DFT results

DFT (r2SCAN) gives Ti substituting for Mn in MgMn2O4 in Fddd (1 in 8) a net spin moment of the cell of 3 μB and a largest spin moment on one atom of 4.189 μB. WC gives the (100) surface of Ca2MgNi2 in Immm (6.2 Å film) a work function of 2.7 eV. DFT (PBEsol) predicts that triclinic Sn6CGe5 in P1 has a density of states within about 0.4 eV of the Fermi level of 0.202 states/eV per atom. hybrid DFT (HSE06) predicts that a Bi-on-Ge substitution (Bi_Ge) in tetragonal CuTiGe in I4/mmm (1 out of 18) has a substitution energy of 1.7 eV. SCAN+rVV10 predicts that tetragonal Mg2HgZnS4 in I-42m has a volume of 22 Å³ per atom. OFR2 predicts that a (110)-oriented surface of tetragonal Ga2GeS in I-42d (11.9 Å thin film) has an ionization energy of 4.9 eV. As measured, Al4C3 (R-3m) has a = 3.33, c = 24.89 Å (X-ray diffraction). hybrid DFT (HSE06) gives rhombohedral tetraaluminium tricarbide a lattice constant a of 3.332 Å and a lattice constant c of 24.93 Å. r2SCAN+SOC predicts that the (010) surface of HfAu5 in Cmmm (18.1 Å film) (remark: doubtful: it includes the strain energy of another functional's geometry) has a surface energy of 1.1 J/m². SevenNet-l3i5 (machine-learned potential) predicts that Ti substituting for Sc (site 3 of 3) in MgSc5Zn4 in P4/mmm (1 in 20) has a substitution energy of 0.6 eV. DFT (r2SCAN) gives a Cd-on-Ir substitution (Cd_Ir) in tetragonal Ba2IrO4 in I4/mmm (1 out of 5) a substitution energy of -1.4 eV. In experiments on undoped HfS3 (P21/m), the band gap is 1.95 eV. optB88-vdW predicts that a Zn-on-S substitution (Zn_S) (site 2 of 3) in monoclinic hafnium trisulphide in P2_1/m (1 out of 24) has a theoretical widest gap near the Fermi level of 0.506 eV and a theoretical gap between filled and empty levels of 0.383 eV. DFT (PBEsol) gives a neutral La vacancy (V_La) (next to 6 La and 8 Mg) in tetragonal Mg4La3Sc in P4/mmm (32-atom supercell) a density of states within about 0.4 eV of the Fermi level of 1.118 states/eV per atom. rev-vdW-DF2 predicts that a neutral O interstitial (O_i) in hexagonal ScHfPd4Ga2 in P-6m2 (32-atom supercell) has a density of states within about 0.4 eV of the Fermi level of 0.516 states/eV per atom. DFT (r2SCAN) gives Nb2O3 in C2/c a density of states within about 0.4 eV of the Fermi level of 0.244 states/eV per atom. r2SCAN+rVV10 gives a neutral Pb-on-Ge antisite defect (Pb_Ge) in rhombohedral PbGe2Br6 in R-3m (36-atom supercell, referenced to the pure elements) (remark: doubtful: the cells may differ in a second way, such as a distortion that only some of them made, so their differences needn't come from the stated change) a formation energy of -1.4 eV. SOGGA predicts that tetragonal Sn3GeSi2 in I-4m2 has a volume of 27 Å³ per atom.